{"formula": "cubic perovskite TlNiF3", "case": "+2% biaxial strain in the (110) plane", "xc": "LDA", "highest spin moment of any atom [μ_B]": 1.527}
{"formula": "CuCoC4N4Se4", "sg": "I-4", "xc": "HISS", "highest spin moment of any atom [μ_B]": 2.522}
{"formula": "Gd2CuO4 (gadolinium copper oxide)", "sg": "I4/mmm", "xc": "HSE06", "highest spin moment of any atom [μ_B]": 6.841}
{"formula": "NiPO4 (nickel(III) phosphate)", "sg": "I41/a", "case": "at 6 GPa", "xc": "PBEsol+SOC", "highest spin moment of any atom [μ_B]": 1.738, "maximum on-site orbital magnetic moment (absolute value) [μ_B]": 0.161}
{"formula": "NaMnPO5", "sg": "P-1", "case": "+3% shear strain between [001] and [010]", "xc": "PBEsol", "highest spin moment of any atom [μ_B]": 2.370, "strain energy [meV/atom]": 1.000, "shear stress τ [GPa]": 1.051}
{"formula": "La2NiPtO6", "sg": "C2/m", "case": "spins parallel", "xc": "LMBJ", "highest spin moment of any atom [μ_B]": 1.741}
{"formula": "MnSeO4", "sg": "Cmcm", "case": "-1.5% biaxial strain in the (001) plane", "experiment": "unstrained MnSeO4 (α, NiSO4 type, Cmcm): ordered moment = 4.76 μB (for Mn, 5 K, neutron diffraction)", "xc": "PBEsol", "highest spin moment of any atom [μ_B]": 4.430, "strain energy [meV/atom]": 2.609, "average in-plane stress (σxx + σyy)/2 (tensile > 0) [GPa]": -1.916}
{"formula": "RbLi2CrO4", "sg": "I-42m", "case": "spins alternating (101) planes", "xc": "PBEsol+SOC", "highest spin moment of any atom [μ_B]": 0.881, "maximum on-site orbital magnetic moment (absolute value) [μ_B]": 0.018, "ΔE vs. ferromagnetic start [meV per Cr atom]": 2.05}
{"formula": "CuMn2Se4", "sg": "Fd-3m", "case": "spins parallel", "xc": "PBEsol", "highest spin moment of any atom [μ_B]": 2.610, "average DOS within approximately ±0.4 eV of the Fermi level [states/eV per atom]": 0.651, "near-EF spin polarization [%]": -35.71}
{"formula": "AmOCl", "sg": "P4/nmm", "case": "+2.25% uniaxial strain along [110], other dimensions held", "xc": "PBEsol+SOC", "highest spin moment of any atom [μ_B]": 5.654, "maximum on-site orbital magnetic moment (absolute value) [μ_B]": 1.503}
{"formula": "Mn2HfMoO8", "sg": "Cmmm", "xc": "r²SCAN", "highest spin moment of any atom [μ_B]": 3.431}
{"formula": "hexagonal perovskite cesium trichlorovanadate(II)", "experiment": "ordered moment = 1.9 μB (CsNiCl3 type, single crystal, for V, extrapolated to 0 K)", "xc": "HSE06", "highest spin moment of any atom [μ_B]": 2.665}
{"formula": "BaLaNiPO6", "sg": "Cm", "xc": "PBEsol", "highest spin moment of any atom [μ_B]": 1.563}
{"formula": "Am2O2BrCl", "sg": "P4mm", "case": "+2% biaxial strain in the (100) plane", "xc": "PBEsol", "highest spin moment of any atom [μ_B]": 6.032, "strain energy [meV/atom]": 3.989, "average in-plane stress (σxx + σyy)/2 (tensile > 0) [GPa]": 1.923}
{"formula": "NiGe2F6", "sg": "C2/m", "xc": "LDA", "highest spin moment of any atom [μ_B]": 1.662}
{"formula": "BaRuSbO6", "sg": "P312", "xc": "MS-B86bl", "highest spin moment of any atom [μ_B]": 1.986, "median photon energy of the optical transitions [eV]": 6.075}
{"formula": "NiTa2O6", "sg": "P42/mnm", "experiment": "ordered moment = 1.6 μB (for Ni, 1.5 K, neutron powder diffraction)", "xc": "PBEsol+U", "highest spin moment of any atom [μ_B]": 1.744}
{"formula": "Ba2UCrO6", "sg": "P4/mmm", "case": "P4/mmm order with 33% unlike pairs", "xc": "M06-SX", "highest spin moment of any atom [μ_B]": 2.916}
{"formula": "SrFeAlSe4", "sg": "P4/nbm", "case": "at 2 GPa", "xc": "HSE06", "highest spin moment of any atom [μ_B]": 3.835}
{"formula": "Sr2MnWO6", "sg": "P21/c", "experiment": "ordered moment = 4.54 μB (for Mn, 2.4 K, neutron powder diffraction)", "xc": "HSE06", "remark": "not the ground state", "highest spin moment of any atom [μ_B]": 4.404}
{"formula": "SrNiF4", "sg": "Cmcm", "xc": "HSE06", "highest spin moment of any atom [μ_B]": 1.803}
{"formula": "BaNiSe2O8", "sg": "R-3", "xc": "MS0", "highest spin moment of any atom [μ_B]": 1.730}
{"formula": "Cs2MoI3Br3", "sg": "P-3m1", "case": "+1% biaxial strain in the (0001) plane", "xc": "HSE06", "highest spin moment of any atom [μ_B]": 1.803}
{"formula": "FeB-type manganese monoboride", "sg": "Pnma", "case": "spins up-up-down-down", "xc": "PBEsol", "highest spin moment of any atom [μ_B]": 1.443, "relative total energy (ferromagnetic start = 0) [meV per Mn atom]": 62.60, "average DOS within approximately ±0.4 eV of the Fermi level [states/eV per atom]": 0.699}